DFT results

At the LAK level, rutile GeO2 (P42/mnm) shows an electron effective mass m* of 0.25 m_0. At the GLLB-SC level, cubic double perovskite Ba$_2$ZnWO$_6$ (-2.4% [110] uniaxial strain) (remark: doubtful) shows an electron effective mass m* of 2.04 m_0. At the DFT-PBE level, a two-dimensional crystal of BiSbSe$_2$Te shows an ionization energy of 5.7 eV. According to PET-OMat-S (machine-learned potential), MgNiTi$_4$O$_8$ (F-43m, No. 216) has a volume of 11 Å^3/atom. At the DFT-r2SCAN level, Pb$_2$In$_2$O$_5$ (Ima2, No. 46) shows a directionally averaged hole effective mass (harmonic mean) of 1.266 m_0. At the rev-vdW-DF2 level, PbSi$_4$C$_4$Sn (P3m1, No. 156) shows a lattice constant a of 3.199 angstrom, a c of 16.84 angstrom, a density ρ of 5.410 g/cm^3, a mean distance to the closest neighbouring atom of 2.001 angstrom, a shortest center-to-vertex distance in the Sn coordination polyhedron of 2.083 angstrom and a distance from tin to the furthest atom in its first coordination sphere of 2.215 angstrom. According to DFT-PBE, ordered Hf$_{0.5}$Zr$_{0.5}$O$_2$ (P-4m2, No. 115) (remark: doubtful: it includes the strain energy of another functional's geometry) has a heat of formation of -3.4 eV per atom. According to DFT-PBEsol, V$_6$Zn$_2$CSe (P4/mmm, No. 123) has a density of states within about 0.2 eV of the Fermi energy of 1.230 states/eV per atom, a spin polarization near E$_F$ of 12.40 % and a largest single-site spin moment (m$_{max}$) of 0.541 μB. At the PBE0@PBE level, ordered GaSe$_{0.5}$S$_{0.5}$ (P-6m2, No. 187) (P-6m2 chemical order, 33% hetero-pairs) shows a calculated energy gap of 2.4 eV. According to PET-OMat-S (machine-learned potential), Fe$_4$Co$_3$Ni (P4/mmm, No. 123) (P4/mmm chemical order, 50% hetero-pairs) has an energy relative to the ordered Im-3m structure of -0.938 meV per atom. According to DFT-PBEsol, InSe (I4/mcm) (remark: without LO-TO splitting) has a highest optical phonon frequency at Γ of 229 cm⁻¹. Experiment gives InSe (gamma (layered), R3m) a highest zone-centre phonon of 227 cm⁻¹ (Raman). According to DFT-PBE, Li$_2$CuTi (P4/mmm, No. 123) (under 16 GPa) (remark: doubtful) has a density of states within about 0.2 eV of the Fermi energy of 1.123 states/eV per atom, an avg. Fermi velocity v$_F$ of 2.566 10⁵ m/s, a spin polarization near E$_F$ of 15.86 % and a largest single-site spin moment (m$_{max}$) of 0.172 μB. At the DFT-r2SCAN level, ordered Sr$_{0.5}$Ca$_{0.5}$TiO$_3$ (I-42m, No. 121) shows a lattice constant a of 5.442 angstrom, a c of 7.842 angstrom, a density ρ of 4.567 g/cm^3, a mean distance to the closest neighbouring atom of 2.069 angstrom, a shortest center-to-vertex distance in the Ca coordination polyhedron of 2.462 angstrom and a distance from calcium to the furthest atom in its first coordination sphere of 2.721 angstrom. According to DFT-PBEsol, cubic perovskite CsMgF$_3$ (+3% [111] uniaxial strain) (remark: doubtful) has a directionally averaged hole effective mass (harmonic mean) of 1.257 m_0. According to DFT (LDA), CdIn$_4$As$_4$S (R3m, No. 160) (under biaxial strain of +0.5% in the (10-10) plane) has an elastic strain energy of 0.399 meV per atom and a mean in-plane stress (negative in compression) of 0.489 GPa. According to DFT-PBE, a sheet of Al2SeS has an electron affinity χ of 3.9 eV.